compound & space group & system & observed & theory & remark & result \\
\hline
hexagonal La2O2S & P-3m1 & +3% biaxial strain in the (0001) plane & - & DFT-PBEsol & - & CBM effective mass 0.95 m_0 \\
ZnNa$_{2}$Ge & F-43m, cubic & - & ZnNa2Ge (Cmcm): volume = 23.45 Å³/atom (167 K, diffraction) & BLYP & - & mean atomic volume 20.8 Å³ per atom \\
Ir3Rh & Pm-3m & - & - & DFT-PBEsol & - & bulk elastic modulus 369 GPa \\
epsilon-ZrH$_{2}$ & I4/mmm, tetragonal & - & - & DFT-PBEsol & - & elastic constant C$_{33}$ 155.6 GPa; elastic constant C$_{44}$ 35.48 GPa; directionally averaged bare plasma frequency 3.751 eV; unscreened plasma energy in the basal plane 3.679 eV; Drude plasma energy ħω_p along the c axis 3.892 eV; orientation-averaged ρλ product 19.06 10⁻¹⁶ Ω m² \\
ZnSiN$_{2}$ & P3m1, trigonal & at a pressure of 3 GPa & - & DFT-PBEsol & - & relative volume change -1.561 % \\
A15 GaMo$_{3}$ & - & - & volume = 15.06 Å³/atom (65 K, diffraction) & DFT-r2SCAN & - & mean atomic volume 15.1 Å³ per atom \\
NaTl-type GaLi & - & (001)-plane biaxial strain: -2% & unstrained GaLi (Fd-3m): volume = 14.54 Å³/atom (diffraction) & DFT-PBEsol & doubtful & mean atomic volume 14.3 Å³ per atom \\
Hf2CN & P4/mmm & - & - & DFT-PBE & - & N(E) within ~0.2 eV of E$_{F}$ 0.221 states/eV per atom; mean Fermi speed 8.981 10⁵ m/s \\
hexagonal close-packed Li & - & - & - & DFT-PBE & - & N(E) within ~0.4 eV of E$_{F}$ 0.482 states/eV per atom \\
CuZn & Pmma, orthorhombic & at the lattice parameters of AlCu & unstrained CuZn (Pm-3m): band gap = 0 eV (metallic, no gap) & DFT-PBE & - & theoretical bandgap energy 0.00 eV \\
CSi3 & P3m1 & - & - & DFT-PBE & - & mean atomic volume 14.9 Å³ per atom \\
GaAs & - & at a pressure of 1.5 GPa & GaAs (F-43m) at ambient pressure: volume = 22.59 Å³/atom (diffraction) & DFT-PBE & - & mean atomic volume 23.5 Å³ per atom \\